2H delafossite CuAlO2 by r²SCAN+U+rVV10 => calculated least direct gap 2.77 eV
Sr2Zn2As3 (C2/m, monoclinic) by HSE06 => calculated least direct gap 0.74 eV, calculated band gap with spin-orbit coupling 0.67 eV
CaSbS2Br (C2/m, monoclinic) by HSE06 => calculated least direct gap 2.39 eV
Sm2HgO4 (C2/m, monoclinic) by HSE06 (remark: 4f levels left out) => calculated least direct gap 3.95 eV
Ba3ZrNb2O9 (P6_3/mmc, hexagonal) by HSE06 => calculated least direct gap 1.69 eV, calculated band gap with spin-orbit coupling 1.37 eV, density 6.37 g/cm³, energy above competing phases 12 meV/atom
ordered Cd0.25Zn0.75Te (I-42m, tetragonal) by HSE06 => calculated least direct gap 2.00 eV, calculated band gap with spin-orbit coupling 1.69 eV
ScSbS3 (R3m, rhombohedral) by HSE06 => calculated least direct gap 1.73 eV
YAsO3 (Pnma, orthorhombic) by HSE06 => calculated least direct gap 4.24 eV, calculated band gap with spin-orbit coupling 3.75 eV, density 5.10 g/cm³, energy above competing phases 85 meV/atom
CuCd2InS4 (I-42m) by HSE06 => calculated least direct gap 1.50 eV, calculated band gap with spin-orbit coupling 1.49 eV
ε-FeSi by r²SCANh => calculated least direct gap 0.38 eV, density 6.26 g/cm³, energy above competing phases 25 meV/atom; vs lab value: smallest direct gap 0.07 eV (cubic FeSi (B20), single crystal, 7 K, spectroscopic ellipsometry), density 6.16 g/cm³ (X-ray)
MgBe2Te3 (Cmc2_1, orthorhombic) by HSE06 => calculated least direct gap 3.36 eV, calculated band gap with spin-orbit coupling 2.86 eV
Na2ZnRhO4 (P2/c, monoclinic) by HSE06 => calculated least direct gap 1.71 eV, calculated band gap with spin-orbit coupling 1.69 eV, density 5.36 g/cm³, energy above competing phases 1 meV/atom
K2Zn2O3 (P21/c) by HSE06 => calculated least direct gap 3.15 eV
HfSnO3 (Amm2, orthorhombic) by HSE06 => calculated least direct gap 3.39 eV
AgCuHgSiSe4 (Pc, monoclinic) by HSE06 => calculated least direct gap 1.00 eV, calculated band gap with spin-orbit coupling 0.96 eV
K3InAs2 (Ibam, orthorhombic) by r²SCAN+rVV10 => calculated least direct gap 0.97 eV
Ba2Sc2O5 (Pbam) by HSE06 => calculated least direct gap 4.32 eV
ordered Sn0.5Ge0.5F3 (Fm-3m, cubic) by r²SCAN0 => calculated least direct gap 6.69 eV, density 3.48 g/cm³, energy above competing phases 46 meV/atom
tetragonal TlSe (I4/mcm, tetragonal) by r²SCAN+rVV10 => calculated least direct gap 0.81 eV; vs lab value: smallest direct gap 0.99 eV (in the basal plane, polarised optical measurement)
Sr4Bi6O19 (I23, cubic) by r²SCANh => calculated least direct gap 1.52 eV, calculated band gap with spin-orbit coupling 1.56 eV, density 6.96 g/cm³, energy above competing phases 71 meV/atom
Ni3V2O8 (Cmce) by r2SCAN => calculated least direct gap 2.11 eV; vs lab value: band gap 2.29 eV (Kagome staircase, single crystal, 300 K, optical absorption)
Pb6SiO8 (P6_3mc, hexagonal) by HSE06 => calculated least direct gap 3.36 eV, calculated band gap with spin-orbit coupling 3.23 eV
MgGaAlO4 (P4122) by HSE06 => calculated least direct gap 5.61 eV, density 4.56 g/cm³, energy above competing phases -14 meV/atom
Sr3Al2O6 (I4/mmm) by HSE06 => calculated least direct gap 3.90 eV, calculated band gap with spin-orbit coupling 3.68 eV, density 4.85 g/cm³, energy above competing phases 56 meV/atom; vs lab value: Sr3Al2O6 (Pa-3): band gap 6.3 eV
Mg2Ge2As3P (C2) by r²SCANh => calculated least direct gap 1.97 eV, calculated band gap with spin-orbit coupling 1.93 eV, density 3.92 g/cm³, energy above competing phases 10 meV/atom
K2Cu2SnTe4 (Fmm2, orthorhombic) by HSE06 => calculated least direct gap 0.85 eV, calculated band gap with spin-orbit coupling 0.69 eV
GeSi2S6 (I-42d) by HSE06 => calculated least direct gap 3.98 eV
Ta2Mo2O11 (R-3m) by HSE06 => calculated least direct gap 4.06 eV
Pb2HgO2(SO4) (P-1, triclinic) by HSE06 => calculated least direct gap 4.05 eV, calculated band gap with spin-orbit coupling 3.80 eV
chalcopyrite CuInS2 by HSE06 => calculated least direct gap 1.29 eV, calculated band gap with spin-orbit coupling 1.28 eV, density 4.68 g/cm³, energy above competing phases -80 meV/atom; vs lab value: band gap 1.53 eV (chalcopyrite, single crystal, 300 K, spectroscopic ellipsometry), band gap 1.5 eV (tetragonal, direct), density 4.8 g/cm³ (roquesite)
Ag2ZnGeTe2S2 (C2, monoclinic) by HSE06 => calculated least direct gap 0.98 eV, calculated band gap with spin-orbit coupling 0.88 eV, density 5.40 g/cm³, energy above competing phases 67 meV/atom
SrPbGeO4 (P2_12_12_1, orthorhombic) by HSE06 => calculated least direct gap 4.84 eV